crystal; symmetry; case; method; remark; result; experiment
cerium vanadate; I4₁/a; -; DFT (r2SCAN); -; volume 13.1 Å³/atom; CeVO4 (I41/amd): volume = 14.62 Å³/atom (diffraction)
Ti2SiO6; C222; -; hybrid DFT (HSE06); -; volume 17.5 Å³/atom; -
Tl7V2O2Cl9; Pmmm; -; r2SCAN+U+rVV10; the magnetic order is undecided; net moment 0.20 μB/atom; -
KCo₄S₄; Cmmm; double counting: fixed, kelvin: 600; PBEsol+DMFT at 600 K with a fixed double counting, paramagnetic; -; "paramagnet's gap by DMFT 0.0 eV; mass enhancement by DMFT 1.8; electronic heat capacity coefficient γ by DMFT, per formula unit 63.3 mJ/(mol K²); paramagnet's largest lasting local moment along one axis by DMFT 0.7 μB; largest instantaneous local moment along one axis by DMFT 1.64 μB"; -
EuAgBi; P6₃mc; -; DFT (r2SCAN); -; energy of formation -0.69 eV/atom; -
KMn4Sb3; P4/mmm; transition: Néel; PBE force theorem; -; "Curie-Weiss temperature by the force theorem -1955 K; magnon bandwidth by the force theorem 95 meV"; -
Cs₂BaF₄; Pnma; -; r2SCAN+rVV10; -; energy of formation -3.28 eV/atom; -
CuAu-type PdCd; -; -; BEEF-vdW; -; calculated band gap 0.00 eV; -
MnSi(BO3)2; R-3; -; r2SCAN+U; -; energy of formation -2.65 eV/atom; -
SrCaCoH5; Imm2; -; DFT (r2SCAN); -; "density 3.37 g/cm³; energy above competing phases 41 meV/atom; cohesive energy 3.07 eV/atom"; -
LiCoAs; P4/nmm; -; hybrid DFT (HSE06); -; calculated band gap 0.00 eV; -
GdPt₄In; F-43m; -; DFT (r2SCAN); -; "shear modulus 59.1 GPa; Young's modulus 159 GPa"; -
PdSnF8; Imm2; compare: mixture; PBEsol against the same mixture; -; energy in PBEsol above the mixture of its competing phases 30 meV per atom; -
CuPt₁₁O₁₆; P-42m; -; DFT (r2SCAN); the magnetic order is undecided; net moment 0.04 μB/atom; -
Ce₂CrN₃; Immm; -; DFT (PBE); -; "shear modulus 99.3 GPa; Young's modulus 250 GPa"; -
La₂Ce₃P₄Te; R-3m; -; DFT (r2SCAN); -; net moment 0.00 μB/atom; -